| crystal | space group | system | theory | remark | result | expt. |
|---|---|---|---|---|---|---|
| face-centered cubic gold | - | - | GGA-PBE | - | calculated density 18.26 g/cc; mean nearest-neighbour distance 2.937 angstrom; lattice parameter along the a axis 4.153 angstrom; average distance from the Au site to its 12 nearest neighbors 2.937 angstrom | density = 19.3 g/cm³ (native gold), a = 4.08 Å (fcc) |
| NbWCo6 | P-6m2 | alternating spin-up and spin-down (0001) planes | GGA-PBE | - | calculated density 11.17 g/cc; mean nearest-neighbour distance 2.484 angstrom | - |
| ordered Sc0.5Ga0.5N | P4/mmm | - | GGA-PBEsol | - | calculated density 5.680 g/cc; mean nearest-neighbour distance 2.179 angstrom; lattice parameter along the a axis 3.082 angstrom; unit-cell edge length c 4.392 angstrom; average distance from the Ga site to its 6 nearest neighbors 2.185 angstrom | - |
| MgZnGe2O4 | Pm | - | GGA-PBE | - | calculated density 3.778 g/cc; mean nearest-neighbour distance 1.934 angstrom; lattice parameter along the a axis 5.477 angstrom; cell length b 3.221 angstrom; unit-cell edge length c 7.646 angstrom; angle between the a and c axes of the conventional cell 103.1 deg | - |
| NbSiC2 | P3m1 | - | GGA-PBEsol | - | calculated density 4.957 g/cc; mean nearest-neighbour distance 1.960 angstrom; lattice parameter along the a axis 3.208 angstrom; unit-cell edge length c 10.90 angstrom; average distance from the Nb site to its 4 nearest neighbors 2.064 angstrom | - |
| WAl2B2 | Imm2 | - | GGA-PBEsol | - | calculated density 6.928 g/cc; mean nearest-neighbour distance 2.033 angstrom; lattice parameter along the a axis 3.184 angstrom; cell length b 7.119 angstrom; unit-cell edge length c 5.487 angstrom; average distance from the W site to its 4 nearest neighbors 2.292 angstrom | - |
| ordered PbS0.25Te0.75 | Pm | - | GGA-PBEsol | - | calculated density 8.170 g/cc; mean nearest-neighbour distance 3.054 angstrom; lattice parameter along the a axis 7.745 angstrom; cell length b 4.462 angstrom; unit-cell edge length c 7.758 angstrom; angle between the a and c axes of the conventional cell 109.5 deg | - |
| Pb2TiSnO6 | P4/mmm | - | GGA-PBE | - | calculated density 8.506 g/cc; mean nearest-neighbour distance 2.164 angstrom; lattice parameter along the a axis 5.706 angstrom; unit-cell edge length c 4.059 angstrom; average distance from the Pb site to its 12 nearest neighbors 2.859 angstrom | - |
| cesium hexafluorotitanate | P-3m1 | - | GGA-PBEsol | - | calculated density 4.339 g/cc; mean nearest-neighbour distance 2.153 angstrom; lattice parameter along the a axis 6.150 angstrom; unit-cell edge length c 4.996 angstrom; average distance from the Ti site to its 6 nearest neighbors 1.878 angstrom | density = 4.1 g/cm³, a = 6.213, c = 5.004 Å (295 K, X-ray diffraction) |
| Ba3Ca3AlBiO2 | P-4m2 | - | r²SCAN | - | calculated density 4.817 g/cc; mean nearest-neighbour distance 2.726 angstrom; lattice parameter along the a axis 5.177 angstrom; unit-cell edge length c 10.29 angstrom; average distance from the Al site to its 12 nearest neighbors 3.640 angstrom | - |
| BaAl2SnO6 | R32 | - | GGA-PBE | - | calculated density 5.871 g/cc; mean nearest-neighbour distance 2.016 angstrom; lattice parameter along the a axis 5.411 angstrom; unit-cell edge length c 13.59 angstrom; average distance from the Sn site to its 3 nearest neighbors 2.074 angstrom | - |
| Li4Au2SiSn | R3m | - | GGA-PBEsol | - | calculated density 7.808 g/cc; mean nearest-neighbour distance 2.592 angstrom; lattice parameter along the a axis 4.393 angstrom; unit-cell edge length c 21.70 angstrom; average distance from the Si site to its 14 nearest neighbors 2.836 angstrom | - |
| tin disulfide | P6_222 | - | GGA-PBE | - | calculated density 2.724 g/cc; mean nearest-neighbour distance 2.436 angstrom; lattice parameter along the a axis 7.056 angstrom; unit-cell edge length c 7.755 angstrom; average distance from the S site to its 2 nearest neighbors 2.436 angstrom | SnS2 (hexagonal, P-3m1): density = 4.5 g/cm³ |
| Sn3S2Se | P2/m | - | GGA-PBEsol | - | calculated density 5.648 g/cc; mean nearest-neighbour distance 2.885 angstrom; lattice parameter along the a axis 7.106 angstrom; cell length b 4.107 angstrom; unit-cell edge length c 10.06 angstrom; angle between the a and c axes of the conventional cell 90.02 deg | - |
| V2Nb | P-3m1 | - | GGA-PBE | - | calculated density 6.938 g/cc; mean nearest-neighbour distance 2.654 angstrom; lattice parameter along the a axis 2.843 angstrom; unit-cell edge length c 13.32 angstrom; average distance from the V site to its 12 nearest neighbors 2.747 angstrom | - |
| Ge2Y2Te5 | P-3m1 | - | rVV10 | - | calculated density 5.508 g/cc; mean nearest-neighbour distance 3.032 angstrom; lattice parameter along the a axis 4.365 angstrom; unit-cell edge length c 17.56 angstrom; average distance from the Y site to its 6 nearest neighbors 3.122 angstrom | - |
| Zr10Al3As3 | P-62m | - | GGA-PBE | - | calculated density 6.246 g/cc; mean nearest-neighbour distance 2.794 angstrom; lattice parameter along the a axis 8.152 angstrom; unit-cell edge length c 5.626 angstrom; average distance from the As site to its 11 nearest neighbors 2.981 angstrom | - |
| GeHf3C3Sn | P3m1 | - | GGA-PBE | - | calculated density 8.712 g/cc; mean nearest-neighbour distance 2.217 angstrom; lattice parameter along the a axis 3.514 angstrom; unit-cell edge length c 13.60 angstrom; average distance from the Hf site to the atoms in its nearest-neighbour shell 2.148 angstrom | - |
| TiWGe | P-62m | - | GGA-PBEsol | - | calculated density 10.91 g/cc; mean nearest-neighbour distance 2.585 angstrom; lattice parameter along the a axis 7.000 angstrom; unit-cell edge length c 3.274 angstrom; average distance from the W site to its 12 nearest neighbors 2.843 angstrom | - |
| NbTiCN | P3m1 | - | GGA-PBEsol | - | calculated density 6.514 g/cc; mean nearest-neighbour distance 2.180 angstrom; lattice parameter along the a axis 3.028 angstrom; unit-cell edge length c 5.354 angstrom; average distance from the Ti site to its 6 nearest neighbors 2.168 angstrom | - |
| Zr3NbO8 | Amm2 | - | GGA-PBEsol | - | calculated density 6.274 g/cc; mean nearest-neighbour distance 2.059 angstrom; lattice parameter along the a axis 3.574 angstrom; cell length b 7.147 angstrom; unit-cell edge length c 10.25 angstrom; average distance from the Nb site to its 4 nearest neighbors 2.033 angstrom | - |
| Hf2AgIn | P4mm | - | DFT-LDA | - | calculated density 12.30 g/cc; mean nearest-neighbour distance 2.926 angstrom; lattice parameter along the a axis 3.128 angstrom; unit-cell edge length c 7.998 angstrom; average distance from the Hf site to its 14 nearest neighbors 3.193 angstrom | - |
| PdAuAg6In4 | Cm | - | GGA-PBEsol | - | calculated density 10.86 g/cc; mean nearest-neighbour distance 2.857 angstrom; lattice parameter along the a axis 10.11 angstrom; cell length b 9.630 angstrom; unit-cell edge length c 5.090 angstrom; angle between the a and c axes of the conventional cell 119.5 deg | - |
| ordered InSe0.5S0.5 | P-6m2 | - | PBE+D3(BJ) | - | calculated density 5.065 g/cc; mean nearest-neighbour distance 2.597 angstrom; lattice parameter along the a axis 3.957 angstrom; unit-cell edge length c 16.47 angstrom; average distance from the In site to its 4 nearest neighbors 2.647 angstrom | - |
| Ca2TiSiO6 | Fm-3m | -1.2% uniaxial strain along [001] | GGA-PBE | - | calculated density 4.016 g/cc; mean nearest-neighbour distance 1.971 angstrom; shortest center-to-vertex distance in the Ti coordination polyhedron 1.926 angstrom; maximum first-shell Ti–neighbour separation r_max 1.955 angstrom; strain averaged over the two transverse directions 0.328 % | - |
| Gd2S3-type scandium oxide | - | - | GGA-PBE | - | calculated density 4.306 g/cc; mean nearest-neighbour distance 2.132 angstrom; lattice parameter along the a axis 8.279 angstrom; cell length b 3.069 angstrom; unit-cell edge length c 8.372 angstrom; average distance from the Sc site to its 7 nearest neighbors 2.208 angstrom | Sc2O3 (Ia-3): density = 3.864 g/cm³ (powder, given as specific gravity) |
| SrLaScO4 | I4mm | - | GGA-PBEsol | - | calculated density 5.577 g/cc; mean nearest-neighbour distance 2.134 angstrom; lattice parameter along the a axis 4.003 angstrom; unit-cell edge length c 12.47 angstrom; average distance from the Sr site to the atoms in its nearest-neighbour shell 2.326 angstrom | - |
| CdGeSi2O7 | C2 | - | GGA-PBE | - | calculated density 4.735 g/cc; mean nearest-neighbour distance 1.716 angstrom; lattice parameter along the a axis 6.700 angstrom; cell length b 8.241 angstrom; unit-cell edge length c 4.587 angstrom; angle between the a and c axes of the conventional cell 102.0 deg | - |
| elpasolite CLYC | Fm-3m | - | GGA-PBEsol | - | calculated density 3.434 g/cc; mean nearest-neighbour distance 2.792 angstrom; lattice parameter along the a axis 10.36 angstrom; average distance from the Li site to its 6 nearest neighbors 2.569 angstrom | density = 3.31 g/cm³, a = 10.486 Å (diffraction) |
| LiSAF | P-31c | - | GGA-PBE | - | calculated density 3.283 g/cc; mean nearest-neighbour distance 1.927 angstrom; lattice parameter along the a axis 5.153 angstrom; unit-cell edge length c 10.36 angstrom; average distance from the Sr site to its 6 nearest neighbors 2.458 angstrom | density = 3.45 g/cm³ (trigonal, 300 K), a = 5.084, c = 10.21 Å (LiCaAlF6 type) |
| RuCoAs | P4/nmm | - | DFT-LDA | - | calculated density 10.38 g/cc; mean nearest-neighbour distance 2.323 angstrom; lattice parameter along the a axis 3.579 angstrom; unit-cell edge length c 5.865 angstrom; average distance from the Ru site to its 9 nearest neighbors 2.628 angstrom | - |
| fcc nickel | - | - | GGA-PBE | doubtful | calculated density 8.947 g/cc | density = 8.85 g/cm³ (99.5% pure) |